{"compound": "Ba4CuAu2Zn", "space_group": "Cm", "method": "DFT (LDA)", "theoretical band gap [eV]": 0.00}
{"compound": "Ti2N2S", "space_group": "Cmc21", "method": "DFT (PBEsol)", "remark": "doubtful", "hole mass (harmonic mean over directions) [m_e]": 1.482}
{"compound": "La2AsSb", "space_group": "P63/mmc", "method": "DFT (PBEsol)", "density of states within about 0.4 eV of the Fermi level [states/eV per atom]": 0.323}
{"compound": "Cu2MnSiSe4", "space_group": "Pmn21", "system": "Bi substituting for Si, 1 in 4", "method": "DFT (PBEsol)", "net spin moment of the cell [μB]": 19, "largest spin moment on one atom [μB]": 4.109}
{"compound": "Ni3ZnAl2(110) surface", "space_group": "P4/mmm", "system": "4.1 Å thick film", "method": "hybrid DFT (HSE06)", "remark": "doubtful: it includes the strain energy of another functional's geometry", "surface energy [J/m²]": 1.72}
{"compound": "SrNiGe2", "space_group": "P2/m", "system": "Ni_i^0, 32 atoms per supercell, pure elements as reference", "method": "PET-OMat-S (machine-learned potential)", "defect formation energy [eV]": 1.03}
{"compound": "Zn2Ga2Al3", "space_group": "P-1", "system": "V_Al^0 (next to 6 Al, 2 Ga and 4 Zn), 28 atoms per supercell, pure elements as reference", "method": "DFT (LDA)", "remark": "doubtful: it includes the strain energy of another functional's geometry", "defect formation energy [eV]": 0.34}
{"compound": "In4P3As(11-20) surface", "space_group": "R3m", "system": "4.2 Å thick film", "method": "hybrid DFT (HSE06)", "ionization potential [eV]": 5.74}
{"compound": "TiPtAl", "space_group": "P63/mmc", "system": "V_Pt^0, 36 atoms per supercell, pure elements as reference", "method": "DFT (PBEsol)", "defect formation energy [eV]": 3.18}
{"compound": "La2Pd6Sn(10-11) surface", "space_group": "P-3m1", "system": "7.7 Å thick film", "method": "DFT (r2SCAN)", "density of states within about 0.2 eV of the Fermi level [states/eV per atom]": 0.430}
{"compound": "LaCrS3(001) surface", "space_group": "Pnma", "system": "13.0 Å thick film", "method": "hybrid DFT (HSE06)", "ionization potential [eV]": 5.08}
{"compound": "CuSbSe", "space_group": "P213", "system": "Mn_Sb, site fraction 1/8", "method": "DFT (PBEsol)", "substitution energy [eV]": 0.91}
{"compound": "stannite Cu2HgSiTe4", "space_group": "I-42m", "system": "Pd_Cu, x_Pd = 25%", "method": "DFT (PBEsol)", "theoretical gap between filled and empty levels [eV]": 0.000}
{"compound": "RhAl5", "space_group": "I4/mcm", "system": "Ag_Rh, x_Ag = 25%", "method": "hybrid DFT (HSE06)", "density of states within about 0.4 eV of the Fermi level [states/eV per atom]": 0.234}
{"compound": "epsilon-dititanium nitride", "space_group": "P42/mnm", "method": "DFT (PBEsol)", "energy of formation [eV per atom]": -1.47, "measured": "formation enthalpy -397.4 kJ/mol, or -1.373 eV/atom (handbook value quoted as experimental)"}
{"compound": "MgIn2Ga2", "space_group": "P4/mbm", "system": "Hg_In, site fraction 1/12", "method": "hybrid DFT (HSE06)", "density of states within about 0.4 eV of the Fermi level [states/eV per atom]": 0.394}
{"compound": "Zr4VCN4", "space_group": "I4mm", "system": "(110) surface, 6.8 Å film", "method": "r2SCAN+rVV10", "density of states within about 0.2 eV of the Fermi level [states/eV per atom]": 0.275, "spin polarisation near the Fermi level [%]": 12.09, "largest spin moment on one atom [μB]": 1.485}
{"compound": "Ni5Zn2As(100) surface", "space_group": "I4/mmm", "system": "7.2 Å thick film", "method": "DFT (r2SCAN)", "mean distance to the nearest neighbour [Å]": 2.395, "distance between the film's outermost nuclei [Å]": 5.691, "shortest distance between two atoms [Å]": 2.293}
{"compound": "Nb14WRh", "space_group": "Cmmm", "system": "V_Nb^0 (site 4 of 6), 32-site supercell", "method": "HISS", "density of states within about 0.4 eV of the Fermi level [states/eV per atom]": 0.918}
{"compound": "LaH2Cl", "space_group": "R-3m", "system": "sheet, 2 layers", "method": "TASK", "mean electron mass [electron masses]": 1.72}
{"compound": "Ag3Cu7(110) surface", "space_group": "Pmmm", "system": "6.1 Å thick film", "method": "hybrid DFT (HSE06)", "remark": "doubtful: the cells may differ in a second way, such as a distortion that only some of them made, so their differences needn't come from the stated change", "work function [eV]": 4.44}
{"compound": "titanium trisulphide (TiS3)", "space_group": "P21/m", "system": "Ni_S (site 3 of 3), site fraction 1/24", "method": "r2SCAN+rVV10", "lattice constant a [Å]": 4.978, "lattice constant b [Å]": 3.391, "lattice constant c [Å]": 8.820, "mean distance from the doped site to its 4 nearest neighbours [Å]": 2.588, "change in volume per atom [%]": -0.668}
{"compound": "MgGeSb2(11-20) surface", "space_group": "P3m1", "system": "6.6 Å thick film", "method": "DFT (PBEsol)", "surface energy [J/m²]": 0.33}
{"compound": "Li2Mg2BiAs", "space_group": "P-4m2", "method": "GW (G₀W₀@r2SCAN)", "theoretical widest gap near the Fermi level [eV]": 1.367, "theoretical gap between filled and empty levels [eV]": 1.367}
{"compound": "Ti5CrRh4", "space_group": "P4/mmm", "method": "MACE-MPA-0 (machine-learned potential)", "remark": "without LO-TO splitting", "top optical phonon [cm⁻¹]": 285}
{"compound": "WCrMn4", "space_group": "F-43m", "system": "Fe_W, site fraction 1/4", "method": "SevenNet-l3i5 (machine-learned potential)", "substitution energy [eV]": 0.93}
{"compound": "CrRu2(100) surface", "space_group": "C2/m", "system": "18.5 Å thick film", "method": "DFT (LDA)", "density of states within about 0.2 eV of the Fermi level [states/eV per atom]": 1.085}
{"compound": "Ti2WAl(110) surface", "space_group": "Fm-3m", "system": "8.9 Å thick film", "method": "EAM (force field)", "surface energy [J/m²]": 1.44}
{"compound": "La6As2SeS3", "space_group": "C2/m", "system": "V_S^0 (site 1 of 2), 36-site supercell", "method": "DFT (r2SCAN)", "density of states within about 0.4 eV of the Fermi level [states/eV per atom]": 0.489}
{"compound": "Mg25Sn2Te27", "space_group": "Cm", "system": "near pair", "method": "hybrid DFT (HSE06)", "theoretical widest gap near the Fermi level [eV]": 1.779, "theoretical gap between filled and empty levels [eV]": 1.779, "interaction energy of the pair (negative for attraction) [eV]": -0.035}
{"compound": "Sn3S4Se2", "space_group": "R3", "system": "isolated sheet, 3 ML", "method": "GW (G₀W₀@r2SCAN)", "theoretical smallest direct gap [eV]": 2.453}
{"compound": "VCr", "space_group": "Imma", "method": "DFT (r2SCAN)", "volume [Å³ per atom]": 12.2}